First-principles data

r2SCAN+rVV10 predicts that BeAg2Te2 in Fdd2, no. 43 has a volume of 23.6 Å³/atom.
r²SCAN gives BaKSb in F-43m, no. 216 a volume of 46.7 Å³/atom.
HSE06 predicts that Mo2MgS4 in P-1, no. 2 has a volume of 17.1 Å³/atom.
HSE06 gives Zn4K10Ge4Se3S14 in I-4m2, no. 119 a volume of 27.9 Å³/atom.
r²SCAN gives NbMo3N in P4/nmm a volume of 13.7 Å³/atom.
r²SCAN predicts that HgSi2O5 in P4/ncc, no. 130 has a volume of 17.3 Å³/atom.
r2SCAN+U predicts that TiCuNa2O4 in P-1, no. 2 has a volume of 10.7 Å³/atom.
r²SCAN gives VNb3Zr4C4N4 in P4mm, no. 99 a volume of 11.6 Å³/atom.
r²SCAN gives WHf2B6 in R-3m, no. 166 a volume of 9.4 Å³/atom.
r²SCAN gives Mg12La in I4/mmm, no. 139 a volume of 24.2 Å³/atom.
r²SCAN predicts that Ir2RhRu2Mg in P4mm, no. 99 has a volume of 14.2 Å³/atom.
r²SCAN gives NiCaGe2 in Cmcm, no. 63 a volume of 18.2 Å³/atom.
r²SCAN predicts that Ta2LuN2 in R-3m, no. 166 has a volume of 13.1 Å³/atom.
r²SCAN predicts that TaZrONS2 in P2_1, no. 4 has a volume of 15.0 Å³/atom.
r2SCAN+rVV10 gives Ga3AsS3 in Pmn2_1, no. 31 a volume of 22.1 Å³/atom.
r2SCAN+U predicts that CuAc2O4 in P4/nmm, no. 129 has a volume of 15.3 Å³/atom.
r2SCAN+D4 predicts that Zn2Ti2N in P-3m1, no. 164 has a volume of 13.2 Å³/atom.
HSE06 predicts that Al6MoO12 in R-3 has a volume of 8.8 Å³/atom.
r²SCAN gives Ru2Ta4C in Fd-3m, no. 227 a volume of 15.0 Å³/atom.
r²SCAN predicts that RbTe2O6 in R-3m has a volume of 15.5 Å³/atom.
r2SCAN+rVV10 predicts that GeAsSe in P-3m1, no. 164 has a volume of 22.8 Å³/atom. Experiment gives GeAsSe (Pnna) a volume of 24.94 Å³/atom (diffraction).
r²SCAN gives Pd3Ca6SrO12 in P2/c, no. 13 a volume of 12.9 Å³/atom.
r²SCAN predicts that Sr2SiO4 in Pna2_1, no. 33 has a volume of 14.0 Å³/atom.
r²SCAN gives Ge3N4 in P-43m, no. 215 a volume of 11.7 Å³/atom.